Formula, Space group, System, Functional, Result, observed
Li3As, No. 194, in the Li3Sb lattice, PBE, shear modulus (Hill average) 13.00 GPa; Young's modulus (Hill average) 30.07 GPa; elastic constant C11 32.44 GPa; elastic constant C12 12.45 GPa; elastic constant C13 -1.55 GPa, -
Ag2MgSiSe4, No. 82, -, MACE-MPA-0 (machine-learned potential), shear modulus (Hill average) 12.92 GPa; Young's modulus (Hill average) 35.50 GPa; elastic constant C11 62.70 GPa; elastic constant C12 42.23 GPa; elastic constant C13 39.83 GPa; elastic constant C33 55.42 GPa, -
Ga3P2As, No. 156, in the In3P2As lattice, GFN1-xTB (tight binding), shear modulus (Hill average) 26.03 GPa; Young's modulus (Hill average) 59.63 GPa; elastic constant C11 64.24 GPa; elastic constant C12 11.55 GPa; elastic constant C13 8.47 GPa; elastic constant C33 66.90 GPa, -
HfSnI8, P2, -, PET-MAD-S 1.6+D3(BJ) (machine-learned potential), shear modulus (Hill average) 8.05 GPa; Young's modulus (Hill average) 19.95 GPa; Poisson's ratio (Hill average) 0.239, -
BaSeO3, No. 11, -, PBEsol, shear modulus (Hill average) 25.51 GPa; Young's modulus (Hill average) 65.28 GPa; Poisson's ratio (Hill average) 0.280; longitudinal speed of sound in a polycrystal 4.022 km/s; transverse speed of sound in a polycrystal 2.225 km/s, -
HfZrTiN3, P-3m1, P-3m1 order with 33% unlike pairs, PET-OMAD-S (machine-learned potential), shear modulus (Hill average) 142.0 GPa; Young's modulus (Hill average) 357.9 GPa; highest zone-centre vibration of the computed cell 558.9 cm⁻¹; energy relative to the P3m1 order 1.314 meV/atom; Poisson's ratio (Hill average) 0.260; longitudinal speed of sound in a polycrystal 6.908 km/s, -
ZnMgCaN2, No. 13, -, MACE-MPA-0 (machine-learned potential), shear modulus (Hill average) 69.47 GPa; Young's modulus (Hill average) 172.5 GPa; Poisson's ratio (Hill average) 0.241; longitudinal speed of sound in a polycrystal 7.091 km/s; transverse speed of sound in a polycrystal 4.140 km/s; elastic Debye temperature 582.5 K, -
stishovite (SiO2), No. 136, -, PBE, shear modulus (Hill average) 201.7 GPa; Young's modulus (Hill average) 484.4 GPa; elastic constant C11 391.6 GPa; elastic constant C12 164.2 GPa; elastic constant C13 176.3 GPa, "shear modulus = 220 GPa (stishovite (rutile structure), 298 K, isotropic average), Young's modulus = 536.2 GPa (single crystal, Hill average of measured single-crystal constants), C11 = 455 GPa (single crystal, Brillouin scattering), C12 = 211 GPa (stishovite (rutile structure), 298 K), C13 = 203 GPa (stishovite (rutile structure), 298 K)"
SnSi3Ge4, P-43m, -, PET-OMat-S (machine-learned potential), shear modulus (Hill average) 43.68 GPa; Young's modulus (Hill average) 106.5 GPa; elastic constant C11 105.7 GPa; elastic constant C12 41.77 GPa; elastic constant C44 53.85 GPa; Poisson's ratio (Hill average) 0.219, -
ZnMgSe2, No. 156, -, PET-MAD-S 1.6 (machine-learned potential), shear modulus (Hill average) 21.59 GPa; Young's modulus (Hill average) 56.98 GPa; elastic constant C11 83.04 GPa; elastic constant C12 38.78 GPa; elastic constant C13 33.36 GPa; elastic constant C33 96.90 GPa, -
Mo2Nb, No. 139, -, PET-OMAD-S (machine-learned potential), shear modulus (Hill average) 79.21 GPa; Young's modulus (Hill average) 212.6 GPa; elastic constant C11 376.4 GPa; elastic constant C12 147.1 GPa; elastic constant C13 151.0 GPa; elastic constant C33 362.7 GPa, -
Ti2V3Mo3, Pmm2, -, PET-OMat-S (machine-learned potential), shear modulus (Hill average) 38.66 GPa; Young's modulus (Hill average) 108.0 GPa, -
tetragonal HfO2, -, -, PET-OMat-S (machine-learned potential), shear modulus (Hill average) 55.25 GPa; Young's modulus (Hill average) 150.1 GPa; elastic constant C11 366.8 GPa; elastic constant C12 224.5 GPa; elastic constant C13 54.82 GPa; elastic constant C33 270.0 GPa, "HfO2 (P21/c): shear modulus = 109.2 GPa (powder, sonic resonance at room temperature), Young's modulus = 283.6 GPa (powder, sonic resonance at room temperature)"
In2SeS, No. 187, -, PET-OMat-S+D3(BJ) (machine-learned potential), shear modulus (Hill average) 15.98 GPa; Young's modulus (Hill average) 40.84 GPa; elastic constant C11 70.67 GPa; elastic constant C12 27.10 GPa; elastic constant C13 13.28 GPa; elastic constant C33 41.56 GPa, -
MgZnSn2O6, R3, -, SevenNet-0 (machine-learned potential), shear modulus (Hill average) 51.11 GPa; Young's modulus (Hill average) 137.0 GPa; elastic constant C11 254.9 GPa; elastic constant C12 124.8 GPa; elastic constant C13 88.90 GPa; elastic constant C33 194.0 GPa, -
TaNb3As2P2, Pmm2, -, SevenNet-l3i5 (machine-learned potential), shear modulus (Hill average) 83.84 GPa; Young's modulus (Hill average) 218.5 GPa; Poisson's ratio (Hill average) 0.303; longitudinal speed of sound in a polycrystal 6.024 km/s; transverse speed of sound in a polycrystal 3.202 km/s; elastic Debye temperature 413.9 K, -